Calculated properties

DFT-PBE run on gold monobromide (space group I4_1/amd, tetragonal) finished: orientationally averaged effective hole mass (harmonic average) = 0.717 mₑ
DFT-PBE run on ScCu2AlO4 (space group P-3m1, trigonal) finished: elastic constant C33 = 434.7 GPa, elastic constant C44 = 26.78 GPa, νH = 0.334, polycrystalline longitudinal elastic wave velocity vl = 6.852 km/s, polycrystalline transverse sound velocity = 3.417 km/s, ΘD (elastic) = 502.9 K
GW (G0W0 from PBE) run on zirconium dioxide (space group P4_2/nmc, tetragonal), +2.4% uniaxial strain along [001], other dimensions held finished: theoretical VBM–CBM gap = 5.6 eV; vs experimental value: unstrained ZrO2 (tetragonal, P42/nmc): band gap = 5.8 eV
optB88-vdW+U run on AuCuHgI4 (space group P222), on the lattice of AgCuHgI4 finished: me* = 0.15 mₑ
DFT-PBEsol run on WSSe, two-dimensional crystal, -2% biaxial strain in its plane finished: strain energy = 13.16 meV per atom, mean in-plane 2D stress (positive = tensile) = -3.686 N/m
MEAM (force field) run on 24R-silicon carbide (space group R3m, rhombohedral), +3% biaxial strain in the (0001) plane, other dimensions held finished: strain energy = 32.35 meV per atom, mean biaxial stress (tension positive) = 15.70 GPa
DFT-PBEsol run on InGa2AuSb4 (space group Pmm2, orthorhombic) finished: enthalpy of formation = 0.0 eV per atom
rev-vdW-DF2 run on FeTaSe4 (space group P-6m2, hexagonal) finished: volume = 20 Å³/atom
DFT-PBE run on HCdOCl (space group P6_3mc, hexagonal) finished: volume = 16 Å³/atom; vs experimental value: volume = 14.87 Å³/atom (diffraction)
PET-OMAD-S (machine-learned potential) run on monoclinic H2CdO2, +1% uniaxial strain along [100] finished: volume = 10 Å³/atom; vs experimental value: unstrained H2CdO2 (Cm): volume = 9.85 Å³/atom (diffraction)
DFT-PBE run on Al4P3As (space group Cm) finished: theoretical VBM–CBM gap = 1.5 eV
GLLB-SC run on ordered CdS0.5Se0.5 (space group Cm, monoclinic), +1.5% shear strain between [100] and [010] finished: orientationally averaged effective hole mass (harmonic average) = 0.382 mₑ
PET-OMat-S (machine-learned potential) run on ordered ReSe1.5Te0.5 (space group Pmn2_1, orthorhombic) (remark: doubtful: it includes the strain energy of another functional's geometry) finished: enthalpy of formation = 0.0 eV per atom
DFT-PBE run on Nb5N6 (space group P6_3/mcm, hexagonal), +2% biaxial strain in the (11-20) plane (remark: doubtful) finished: near-Fermi-level density of states (DOS, window half-width ≈ 0.4 eV) = 0.297 states/eV per atom
DFT-HSE06 run on Sc2InN3 (space group P-3m1, trigonal) finished: theoretical VBM–CBM gap = 2.2 eV
DFT-PBE run on Fe3RhCo2 (space group Pmma, orthorhombic), -0.8% uniaxial strain along [001] finished: volume = 12 Å³/atom
DFT-PBE run on AgCuAs2S2 (space group Pmn2_1, orthorhombic), +1% biaxial strain in the (001) plane, other dimensions held finished: near-Fermi-level density of states (DOS, window half-width ≈ 0.4 eV) = 0.099 states/eV per atom, strain energy = 1.631 meV per atom, mean biaxial stress (tension positive) = 1.165 GPa
DFT-PBEsol run on Hf2TiO6 (space group P-3m1, trigonal), on the lattice of Hf2ZrO6 finished: average nearest-neighbor distance = 2.144 Å, ⟨d⟩ from the Ti site to its 8 NNs = 2.138 Å
DFT-PBE run on GeSSe, sheet, on the lattice of SnSSe (remark: doubtful) finished: E_vac − E_CBM = 6.5 eV
DFT-PBEsol run on gallium(II) telluride, two-dimensional crystal finished: valence band maximum below the vacuum level = 5.3 eV
PET-OMat-S (machine-learned potential) run on TiWO5 (space group Amm2, orthorhombic), +1.5% uniaxial strain along [001] finished: strain energy = 2.071 meV per atom, axial stress under uniaxial loading (tensile positive) = 3.264 GPa
DFT-PBEsol run on NaKTa2O6 (space group R3, rhombohedral), at 2 GPa finished: me* = 0.42 mₑ
EAM (force field) run on Ta (space group Im-3m), +1.6% uniaxial strain along [110] finished: volume = 18 Å³/atom; vs experimental value: unstrained Ta (Im-3m): volume = 18.01 Å³/atom (diffraction)
PBE+D3(BJ) run on AgBiO2 (space group R-3m, rhombohedral), +1.5% biaxial strain in the (0001) plane (remark: without LO-TO splitting) finished: highest optical phonon frequency at Γ = 535 1/cm